CaAgBi (P4/nmm, no. 129); WC; mean atomic volume: 26 A^3/atom
ScOF (R-3m); GGA-PBEsol; modulus of rigidity (Hill average): 64.96 GPa; Hill-averaged Young's modulus: 171.2 GPa; elastic constant C11: 266.2 GPa; elastic constant C12: 116.4 GPa; elastic constant C13: 124.2 GPa
Pt3Ni3Zn2 (Pmmm, no. 47); SevenNet-0 (machine-learned potential); modulus of rigidity (Hill average): 47.74 GPa; Hill-averaged Young's modulus: 132.6 GPa; Hill-averaged Poisson ratio: 0.388; longitudinal sound speed in the polycrystalline material: 4.359 km s⁻¹; S-wave velocity of the polycrystalline material: 1.863 km s⁻¹; Debye temperature (elastic): 263.5 K
Ta2Ge (I4/mmm); r2SCAN+SOC; mean atomic volume: 17 A^3/atom
Ta2HfS2Se4 (P3m1, no. 156), P = 2 GPa; r2SCAN+D3(BJ); volumetric strain: -4.497 %
Hf4AuCdC2 (P-6m2, no. 187); MACE-MPA-0 (machine-learned potential); modulus of rigidity (Hill average): 60.38 GPa; Hill-averaged Young's modulus: 155.4 GPa; elastic constant C11: 221.0 GPa; elastic constant C12: 83.84 GPa; elastic constant C13: 73.43 GPa; elastic constant C33: 191.9 GPa
Pb3Au2Hg2Sb4 (P-3m1, no. 164); GGA-PBEsol (remark: doubtful: the average over energy may be far from the value at the Fermi level itself, and can even change the other way); D(E) averaged from about 0.4 eV below to about 0.4 eV above E_F: 0.354 states/eV per atom
spinel titanium disulfide; HSE (remark: doubtful: it includes the strain energy of another functional's geometry); formation energy: -1.4 eV/atom [measured: TiS2 (hexagonal, P-3m1): formation enthalpy = -407.1 kJ/mol (298 K)]
cobalt(II) sulfide (CoS) (I4/m, no. 87); HSE; D(E) averaged from about 0.2 eV below to about 0.2 eV above E_F: 0.702 states/eV per atom
Sc2TaNbO8 (Pnc2), +2.4% biaxial strain in the (001) plane, other dimensions held; GGA-PBEsol (remark: doubtful: the result may have an error that comes from the set-up or the analysis); electron band mass: 1.16 m_0
Hf3Zr3PtSb2 (P-62m, no. 189); r²SCAN; D(E) averaged from about 0.2 eV below to about 0.2 eV above E_F: 0.557 states/eV per atom
Ba2SrIn3Sn3H3 (R3); HSE12; theoretical energy gap: 1.0 eV
Be6CdHgTe8 (F-43m); MACE-MPA-0 (machine-learned potential); formation energy: -0.3 eV/atom
Ta2Ni5Pd5 (Pmmm); BEEF-vdW; D(E) averaged from about 0.4 eV below to about 0.4 eV above E_F: 0.797 states/eV per atom
Ti2Co3Ir (R-3m, no. 166); r²SCAN; mean atomic volume: 13 A^3/atom
B1 cadmium sulfide; LDA; mean atomic volume: 19 A^3/atom [measured: CdS (F-43m): volume = 24.81 Å³/atom (diffraction)]
Mg2Y2MnS6 (C2/m); rSCAN; magnetic moment: 0.5 μB/atom
Nb4ZrC4 (I4/m); GGA-PBEsol; formation energy: -0.7 eV/atom
SrCuSF (P4/nmm, no. 129), -2.4% strain applied along the [001] axis; GGA-PBEsol (remark: doubtful); hole effective mass (harmonic mean over directions): 0.865 m_0
HfRh4In2Si (P4/mmm, no. 123); GGA-PBEsol; mean atomic volume: 15 A^3/atom
ScSbRu2O6 (C2/m, no. 12); mBEEF; D(E) averaged from about 0.2 eV below to about 0.2 eV above E_F: 0.568 states/eV per atom
Cu2IrAl3 (P4/mmm); HSE (remark: doubtful: it includes the strain energy of another functional's geometry); formation energy: -0.5 eV/atom
CdPb4Se5 (I4/mmm); optPBE-vdW; mean atomic volume: 29 A^3/atom
CoNi4Al5 (P3m1, no. 156), -1.2% equibiaxial strain in (0001); MACE-MPA-0 (machine-learned potential); mean atomic volume: 13 A^3/atom
Co2AlSn2 (P-3m1, no. 164), +2% equibiaxial strain in (10-10); BLYP; mean atomic volume: 18 A^3/atom
Cr5Fe (Cmmm, no. 65); PET-OMat-S (machine-learned potential); compression modulus: 185 GPa
KMgBiI6 (P312, no. 149), (0001) biaxial strain, ε_∥ = +1.5%, ε_⊥ = 0; r2SCAN+rVV10; electron band mass: 0.97 m_0
half-Heusler TiPtGe, -0.75% strain applied along the [110] axis; TASK; theoretical lowest direct band-gap energy E_dir: 2.098 eV
Sr3Bi2S4Te2 (R-3m, no. 166); SevenNet-l3i5+D3(BJ) (machine-learned potential); compression modulus: 43 GPa
cadmium titanate (CdTiO3) (Pnma, no. 62); GGA-PBEsol (remark: doubtful); electron band mass: 0.81 m_0
Zr2PdMn3Al2 (P3m1), +1.6% biaxial strain in the (10-10) plane, other dimensions held; HSE; D(E) averaged from about 0.2 eV below to about 0.2 eV above E_F: 0.264 states/eV per atom; spin polarisation of the electronic states near the Fermi level: -5.50 %; maximum local spin moment: 4.156 μB
CaGeCl4 (C2/m, no. 12), in the CaSnCl4 lattice; LDA; theoretical energy gap: 2.8 eV